Within r2SCAN, Tl2HgGeSe4 (space group I-42m) is found to have a K_0 of 28 GPa.

CN2S2Cl2 (space group Cmme) was studied in r2SCAN+D4, where its computed E_gap equals 0.6 eV.

NbFe6Au2Ge4 (space group P6/mmm) was studied in r2SCAN, where its site magnetic moment (max.) equals 2.75 Bohr magnetons, its net magnetization equals 0.00 T, its absolute spin polarisation at the Fermi level equals 0.0 % and its magnetic energy difference ΔE = E_other − E_FM (lowest-energy other order) equals -21 meV per magnetic atom.

Within r2SCAN+rVV10, AgCuBr4 (space group No. 2) is found to have a cell volume per atom of 26 A^3/atom.

Within r2SCAN, ZnAl2Te4 (space group I-4) is found to have a shear modulus of 22 GPa and an elastic modulus (E) of 54 GPa.

Within PBE, iron(III) niobate (FeNbO4) (space group No. 216) is found to have a cell volume per atom of 26 A^3/atom. When FeNbO4 (P2/c) is measured, the volume is 10.82 Å³/atom (diffraction).

Li2PdPb (space group No. 216) was studied in r2SCAN, where its computed E_gap equals 0.0 eV.

fergusonite YNbO4 (space group C2/c) was studied in r2SCAN, where its magnetic moment equals 0.0 μB/atom.

Within r2SCAN+U, Na2NiRhO6 (space group No. 15) is found to have a decomposition energy ΔE_d (compound minus competing phases) of 61 meV per atom.

CuZn(OH)4 (space group P1) was studied in r2SCAN+rVV10, where its site magnetic moment (max.) equals 0.69 Bohr magnetons, its net magnetization equals 0.00 T and its magnetic energy difference ΔE = E_other − E_FM (lowest-energy other order) equals -3 meV per magnetic atom.

K11Cd2Sb5 (space group No. 2) was studied in r2SCAN+rVV10, where its shear modulus equals 10 GPa and its elastic modulus (E) equals 26 GPa.

RbInH2 (space group No. 141) was studied in r2SCAN, where its enthalpy of formation equals -0.2 eV atom⁻¹.